## In4S2Se3Te (Pm, No. 6), at 3 gigapascals
HSE06+D3(BJ) results
optical absorption threshold at 10 per micron: 2.346 eV
R(589 nm): 30.13 %
n(589 nm): 3.400
589 nm extinction coefficient: 0.325
n(193 nm): 2.026
193 nm extinction coefficient: 2.110

## h-BN (P63/mmc), +1.5% uniaxial strain along [1-100], other dimensions held
LDA results
calculated minimum direct band gap: 3.361 eV
experiment: BN (hexagonal (layered), P63/mmc): smallest direct gap = 6.42 eV (film, 300 K, photocurrent excitation spectroscopy)